Computed values

When SnSiO<sub>4</sub> (F-43m) is calculated with DFT-PBE, the total (electronic + ionic) dielectric constant is 4.5. We ran DFT-PBE on cubic aluminum arsenide and found that its total (electronic + ionic) dielectric constant is 11.6. In the lab, it shows a static permittivity of 10.1 (zincblende, 298 K). When VCoSi (F-43m) ((001)-plane biaxial strain: +2%) is calculated with DFT-PBEsol (remark: doubtful), the total (electronic + ionic) dielectric constant is 44.2. When zinc-blende boron nitride ((001)-plane biaxial strain: -1.6%) is calculated with DFT-PBE, the total (electronic + ionic) dielectric constant is 6.8. Measurements on unstrained BN (F-43m) find a static permittivity of 7.1 (300 K, infrared reflectivity).